DFT results

Compound & Symmetry & System & expt. & Theory & Result \\
\hline
Ge1 In1 N3 Zn1 & #9 & - & - & PET-OMAD-S (machine-learned potential) & G$_{VRH}$ 74.60 GPa; Hill Young's modulus E$_{H}$ 193.0 GPa; ν (Hill average) 0.293; polycrystalline longitudinal sound velocity 6.280 km/s; aggregate shear-wave velocity V$_{S}$ 3.396 km/s; Debye characteristic temperature from elastic data 484.7 K \\
beta-MoSi$_{2}$ & - & (10$\bar{1}$0)-plane biaxial strain: -0.8% & unstrained MoSi2 (I4/mmm): volume = 13.42 Å³/atom (diffraction) & PET-OMat-S+D3(BJ) (machine-learned potential) & atomic volume 12.9 A^3/atom \\
Al2 Ge1 Mg1 O6 & #148 & - & - & DD-RSH-CAM & calculated bandgap 8.81 eV \\
MgLiP & P4/nmm & - & - & HSE06 & elastic stiffness c33 120.5 GPa; elastic stiffness c44 61.16 GPa; ν (Hill average) 0.185; polycrystalline longitudinal sound velocity 7.675 km/s; aggregate shear-wave velocity V$_{S}$ 4.773 km/s; Debye characteristic temperature from elastic data 624.6 K \\